Calculated properties

Crystal, Space group, Case, Method, Result, experiment
iridium dioxide (IrO₂), -, 2D slab, DFT-LDA, energy of formation -0.83 eV/atom, -
lithium phosphide (Li₃P), "Fm3̄m, cubic", -, SevenNet-0 (machine-learned potential), bulk modulus 36 GPa, "Li3P (hexagonal Na3As-type, P63/mmc): bulk modulus 30 GPa (powder, 300 K, XRD pressure-volume data)"
VRuO4, Cmmm, -1% biaxial strain in the (001) plane, DFT (PBE), "density of states within about 0.2 eV of the Fermi level 0.657 states/eV per atom; energy relative to the unstrained cell 2.834 meV/atom; mean in-plane stress, positive in tension -3.902 GPa", -
zinc metastannate (ZnSnO₃), "Cm, monoclinic", -, rigid-ion Morse (force field), volume 11.9 Å³/atom, -